Calculated properties

With r²SCAN+rVV10, we obtain for the (201) surface of Cd2Ge2AsP3 (C2) a surface energy of 0.84 J/m².
Calculations on Ba11Sr4ScO16 (I4/mmm, #139) with r²SCAN0 yield a volume of 19.2 Å³ per atom.
Measurements on ZrO2 (P21/c) find a volume of 11.88 Å³/atom (diffraction). With r²SCAN+U, we obtain for monoclinic ZrO2 (P21/c, #14) a volume of 11.8 Å³ per atom.
When ZnSe (F-43m) is measured, the band gap is 2.7 eV (bulk). With G0W0 with spin-orbit coupling, we obtain for zinc-blende ZnSe a computed band gap of 2.70 eV.